Calculated properties

Formula & Space group & Case & Theory & Calculated smallest direct gap [eV] & observed \\
\hline
Mg3CdZn2O6 & Cm, monoclinic & - & PBEsol+D3(BJ) & 1.282 & - \\
Pb4Sn3Te7 & C2/m, monoclinic & under uniaxial strain of +1% in the [100] direction & PBE & 0.374 & - \\
Al4Te2SeS & - & nanosheet & GLLB-SC & 2.830 & - \\
Mo2SSe3 & P3m1, trigonal & under +3% shear between [1-100] and [11-20] & GFN1-xTB (tight binding) & 0.919 & - \\
InS & Pnnm & +3.6% biaxial strain in the (100) plane & PBE0 & 2.658 & unstrained InS (orthorhombic, Pnnm): smallest direct gap 2.58 eV (single crystal, 10 K, optical absorption) \\
YPtSb (yttrium platinum antimonide) & F-43m, cubic & ε_biax = +2% in the (001) plane, all other strains zero & HSE06 & 0.625 & unstrained YPtSb (F-43m): band gap 0.16 eV (high-temperature resistivity) \\
BaSrHf2O6 & P4/mmm, tetragonal & at the lattice parameters of BaSrTi2O6 & PBE & 3.913 & - \\
SnSiO4 & Cmmm, orthorhombic & (001) biaxial strain, ε = -3% & r²SCANh & 4.365 & - \\
In2GaSe3 & - & nanosheet, +1% uniaxial strain along the shortest lattice vector & GLLB-SC & 2.892 & - \\
MgScGaSnN4 & Pm, monoclinic & - & r2SCAN & 1.684 & - \\
WMo3S3Se5 & P3m1, trigonal & (0001) biaxial strain, ε = -3.6% & HSEsol & 1.919 & - \\
CdZnSnO4 & Pmma, orthorhombic & - & vdW-DF-cx & 0.416 & - \\